{"compound": "TaSbO5", "space_group": "#6", "system": "ε_[010] = +3.6%, uniaxial", "method": "MACE-MPA-0 (machine-learned potential)", "remark": "doubtful", "strain energy per atom [meV per atom]": 30.34, "σ_uniaxial (tensile > 0) [GPa]": 17.79}
{"compound": "cadmium chloride CdCl2", "space_group": "#115", "method": "PBE+D2", "remark": "doubtful: it includes the strain energy of another functional's geometry", "ΔH_f [eV atom⁻¹]": -1.03, "experiment": "CdCl2 (R-3m): formation enthalpy -93 kcal/mol (291 K)"}
{"compound": "Pd3PtGe2Ga2", "space_group": "Pm", "system": "on the lattice of Pd3PtGe2Si2", "method": "r²SCAN", "theoretical energy band gap [eV]": 0.00}
{"compound": "indium gallium arsenide In3GaAs4", "space_group": "#8", "method": "r²SCAN+D3(BJ)", "theoretical energy band gap [eV]": 0.17, "experiment": "In3GaAs4 (alloy, F-43m): band gap 0.57 eV (13 K, photoluminescence)"}
{"compound": "Y2ScAlO6", "space_group": "P4/mmm", "method": "PW91", "average volume per atom [Å³ per atom]": 11.5}
{"compound": "fluorite-type PbF2", "method": "BLYP", "lowest zone-center optical phonon frequency (negative if imaginary) [cm-1]": 96.69, "average high-frequency dielectric constant": 3.159, "mean long-wavelength refractive index": 1.778, "birefringence (n_e − n_o)": 0.000, "experiment": "electronic permittivity 2.9 (fluorite, approximate value), refractive index 1.7649 (cubic, single crystal, at 600 nm)"}
{"compound": "barium nickel antimonide BaNi4Sb6", "space_group": "#15", "method": "GGA-PBE", "average volume per atom [Å³ per atom]": 22.5}
{"compound": "In4NAs3", "space_group": "#25", "system": "(010)-plane biaxial strain: +2%", "method": "GGA-PBE", "remark": "doubtful: the average over energy may be far from the value at the Fermi level itself, and can even change the other way", "electronic density of states near the Fermi level (within about 0.2 eV) [states/eV per atom]": 0.049}